First-principles data

Q: What does LDA give for Na2SiTeO6 (space group R3) (remark: doubtful: it includes the strain energy of another functional's geometry)?
A: The formation energy is -2.18 eV per atom.

Task: estimate the LDA result for black phosphorus (space group Cmce) (-1.5% uniaxial strain along [100]) (remark: without LO-TO splitting).
Answer: highest zone-center phonon frequency 475 cm⁻¹
Experimentally, unstrained P (orthorhombic A17 black phosphorus, Cmce) has a highest zone-centre phonon of 467 cm⁻¹ (Raman).

Task: estimate the PET-MAD-S 1.6 (machine-learned potential) result for B4PAsSb2 (space group Pmm2).
Answer: elastic Debye temperature 588.1 K

Q: What does r²SCAN give for zinc-blende aluminum phosphide (space group F-43m) (+1% biaxial strain in the (110) plane)?
A: The energy relative to the unstrained cell is 2.405 meV/atom and the mean in-plane stress, positive in tension is 1.883 GPa.

Task: estimate the MACE-MPA-0 (machine-learned potential) result for Zr2Ti2PbGa (space group I4mm).
Answer: bulk modulus 102 GPa

Q: What does r²SCAN give for RbAlSi (space group P-6m2)?
A: The formation energy is -0.08 eV per atom.

Q: What does GGA-PBEsol give for In2GaAs3 (space group I-4m2)?
A: The volume is 26.3 Å³ per atom.

Q: What does r²SCAN give for Hf5Te (space group C2/m)?
A: The density of states within about 0.2 eV of the Fermi level is 0.731 states/eV per atom.